Computed values

beta-NaS by r2SCAN -> volume 22.0 Å³ per atom [lab value: NaS (R-3m): volume 26.23 Å³/atom (diffraction)]
CsMg2Hg2As3 (Pmmm) by SG4 -> volume 26.3 Å³ per atom
BaAuO2 (C2/m) by WC -> volume 22.4 Å³ per atom
In₄Hf₃ (P4/mbm, tetragonal) by r2SCAN -> volume 23.2 Å³ per atom
CoSn4 (Ccce) by LDA -> volume 21.3 Å³ per atom
AuInBi (C2/m) by PET-MAD-S 1.6 (machine-learned potential) -> volume 25.9 Å³ per atom
CdAlPd₆ (P4/mmm, tetragonal) by PBEsol -> volume 14.9 Å³ per atom
H₂MgHgO₂F₂ (Pm, monoclinic) by r²SCAN-L -> volume 10.5 Å³ per atom
Ti2RhPtAg2Al2 (P-4m2) by r2SCAN -> volume 15.4 Å³ per atom
La4Co2PdAuC2 (I4/mmm) by PBEsol -> volume 20.0 Å³ per atom
Ca₂SrPSb (P4mm, tetragonal) by PBEsol -> volume 33.6 Å³ per atom
SrBi2S6 (P-31m) by PBEsol -> volume 27.3 Å³ per atom
Au₆LuY (Pmm2, orthorhombic) by HSE06 -> volume 19.5 Å³ per atom
CuSO₄ (P2₁/m, monoclinic) by PET-OMat-S+D3(BJ) (machine-learned potential) (remark: not the ground state) -> volume 12.9 Å³ per atom [lab value: CuSO4 (Pnma): volume 11.30 Å³/atom (diffraction)]
Cu₄Ag₃LiBa₄As₈ (I-42m, tetragonal) by PBEsol -> volume 20.5 Å³ per atom
V₄ZrHf₃C₆N₂ (Pm, monoclinic) by HSE06 -> volume 10.4 Å³ per atom
BiInRbCsI₆ (R3, rhombohedral) by r2SCAN -> volume 49.2 Å³ per atom
Cu3Al2Te6 (R3) by PBEsol -> volume 27.0 Å³ per atom
NiLaGe₂ (Pnma, orthorhombic) by r²SCAN+rVV10 -> volume 19.3 Å³ per atom
Bi₃Tl₄Na₄Cs₄Sb (R3m, rhombohedral) by PET-MAD-S 1.6 (machine-learned potential) -> volume 40.4 Å³ per atom
PdPtMn₂ (Pmmm, orthorhombic) by PBEsol (remark: not the ground state) -> volume 14.4 Å³ per atom
CuAgCs₂Br₃Cl₃ (Fmm2, orthorhombic) by SG4 -> volume 29.0 Å³ per atom
AgCuAu₂S₈ (P2, monoclinic) by PBEsol -> volume 18.9 Å³ per atom
NbNO (I4₁md, tetragonal) by SevenNet-l3i5 (machine-learned potential) -> volume 13.6 Å³ per atom [lab value: NbNO (P21/c): volume 10.65 Å³/atom (diffraction)]
Ag₃Y₂La (P4/mmm, tetragonal) by r2SCAN -> volume 25.0 Å³ per atom
ilmenite-type ZnGeO3 (R-3) by r2SCAN -> volume 9.9 Å³ per atom
SrAg2Si2 (Fmmm) by PBEsol -> volume 19.5 Å³ per atom [lab value: SrAg2Si2 (I4/mmm): volume 20.11 Å³/atom (diffraction)]
Ag₃K₃As₂ (R-3m, rhombohedral) by PET-OMat-S (machine-learned potential) -> volume 29.0 Å³ per atom [lab value: volume 27.64 Å³/atom (diffraction)]
PbCO₂Cl (C2/m, monoclinic) by PET-MAD-S 1.6 (machine-learned potential) -> volume 16.4 Å³ per atom
Pd₅S₂ (C2/c, monoclinic) by PBEsol -> volume 14.7 Å³ per atom
VLiSi₂O₆ (C2/c, monoclinic) by PBEsol -> volume 10.3 Å³ per atom [lab value: volume 10.33 Å³/atom (293 K, diffraction)]
WMo₃Se₆S₂ (Cm, monoclinic) by r²SCAN+D3(BJ) -> volume 19.9 Å³ per atom